crystal  symmetry  case  experiment  method  result
CdHgSSe  R3m  mercury-site aluminum, -3% biaxial strain in the (0001) plane (indexed on the ordered cell), 1 in 7  -  GGA-PBEsol  cell length a 4.110 angstrom; c-axis lattice parameter 21.18 angstrom; average distance from the dopant site to its 4 nearest neighbors 2.314 angstrom; volumetric strain based on volume per atom -0.601 %
BiInO3  R32  -  -  GGA-PBE  cell length a 5.853 angstrom; c-axis lattice parameter 15.36 angstrom; calculated density 8.128 g/cm^3; ⟨d<sub>NN</sub>⟩ 2.253 angstrom; average bond length from In to its 6 closest atoms 2.248 angstrom
GaAlN<sub>2</sub>  P3m1  gallium-site cadmium, substituted fraction x = 1/9  -  GGA-PBE  cell length a 3.185 angstrom; c-axis lattice parameter 5.207 angstrom; average distance from the dopant site to its 4 nearest neighbors 2.191 angstrom; volumetric strain based on volume per atom 2.080 %
Au<sub>4</sub>In<sub>7</sub>Sn  P-43m  indium-site mercury (site 1 of 3), substituted fraction x = 1/14  -  GGA-PBE  cell length a 6.709 angstrom; average distance from the dopant site to its 4 nearest neighbors 2.953 angstrom; volumetric strain based on volume per atom 0.116 %
InVC<sub>2</sub>  P3m1  carbon-site nitrogen (next to 1 V), 6.25% N-doped  -  GGA-PBE  cell length a 3.508 angstrom; c-axis lattice parameter 10.49 angstrom; average distance from the dopant site to its nearest neighbor 1.826 angstrom; volumetric strain based on volume per atom -0.443 %
HgZnSeTe  R3m  -  -  LDA  cell length a 4.246 angstrom; c-axis lattice parameter 21.14 angstrom
TaNi<sub>3</sub>  Pmmn  -  a = 4.25, b = 5.114, c = 4.542 Å (diffraction, on the paper's own axes)  GGA-PBE  cell length a 4.251 angstrom; unit-cell edge length b 5.115 angstrom; c-axis lattice parameter 4.553 angstrom; calculated density 11.98 g/cm^3; ⟨d<sub>NN</sub>⟩ 2.537 angstrom; shortest interatomic distance d<sub>min</sub> 2.529 angstrom
TiNbSi<sub>2</sub>  Immm  niobium-site hafnium, substituted fraction x = 1/8  -  GGA-PBE  cell length a 3.597 angstrom; unit-cell edge length b 4.555 angstrom; c-axis lattice parameter 7.530 angstrom; average distance from the dopant site to its 12 nearest neighbors 2.864 angstrom; volumetric strain based on volume per atom 0.801 %